Simulation summary

r²SCAN predicts that BaB2C5 in C2 has a formation energy per atom of -0.27 eV/atom. r²SCAN gives Li8HfO6 in R-3 a me* of 2.15 m₀. HSE predicts that rubidium yttrium fluoride (Rb₃YF₆) in I4/mmm, No. 139 (remark: without LO-TO splitting) has a highest phonon wavenumber at q = 0 (without LO–TO splitting) of 481 cm-1. DD-r2SCANH predicts that sodium cobalt aluminum oxide (Na₅Co₂Al₃O₁₀) in C2/m, No. 12 has a calculated electronic band gap of 6.48 eV. an independent-particle absorption spectrum (r2SCAN, shifted to HSE06's gap) gives copper nitride (CuN₃) in I4₁/amd, No. 141 a Δn at 589 nm of 1.240, an optical constant n at 589 nm of 2.56 and a calculated absorption onset offset E_onset − Eg of 0.06 eV. r²SCAN predicts that rubidium copper chloride (RbCu₃Cl₄) in I222, No. 23 has a D_calc of 3.49 g/cm³, an E_compound − E_competing phases of 31 meV atom⁻¹ and an E_coh per atom of 3.20 eV/atom. time-dependent LDA predicts that actinium hydride (AcH₃) in P6₃/m, No. 176 has a main EELS peak energy (TDDFT) of 13.0 eV. r2SCAN+rVV10 predicts that ordered Rb₀.₅Li₀.₅Cl in Cmcm, No. 63 has a formation energy per atom of -2.21 eV/atom. r²SCAN predicts that cesium zinc antimonide (CsZn₂Sb₂) in I4/mmm, No. 139 has a total magnetic moment per atom of 0.00 μB per atom. HSE predicts that K2TeOF4 in Cmcm has a calculated smallest valence-to-conduction band separation at the same k-point of 6.58 eV. HSE gives the Sr-Pb compound Sr₂Pb in Pnma, No. 62 a calculated electronic band gap of 0.28 eV. a learned potential, quasi-harmonic to first order, on a structure that the potential relaxed and DFT didn't gives ordered ScIn₀.₅Al₀.₅ in Fm-3m, No. 225 an orientationally averaged coefficient of linear thermal expansion α at 300 K from a machine-learned interatomic potential of 14.9 ppm/°C, an average linear CTE (300–1000 K, MLIP) of 15.6 ppm/°C, a thermodynamic Grüneisen parameter at 300 K computed with a machine-learned interatomic potential of 1.77, a thermal pressure coefficient at 300 K from a machine-learning potential of 3.32 MPa/K, an axial thermal expansivity along a at T = 300 K using a machine-learned force field of 14.9 ppm/°C and a b-axis CTE at 300 K (ML potential) of 14.9 ppm/°C. r²SCAN gives potassium palladium chloride (K₂PdCl₄) in P4/mmm, No. 123 a V/N of 29.2 A^3/atom. In the lab, K2PdCl4 (P4/mmm) shows a volume of 28.77 Å³/atom (diffraction). r²SCAN predicts that Sc₃AsS₂ in Immm, No. 71 has a r2SCAN electron-phonon resistivity at 300 K in the lowest-resistivity direction of 22.35 micro-ohm cm. r2SCAN+D4 gives Li₂BiSeBr₃ in R3m, No. 160 a V/N of 28.1 A^3/atom. r²SCAN predicts that lanthanum nickel antimonide (LaNi₂Sb₂) in I4/mmm, No. 139 has a V/N of 20.6 A^3/atom.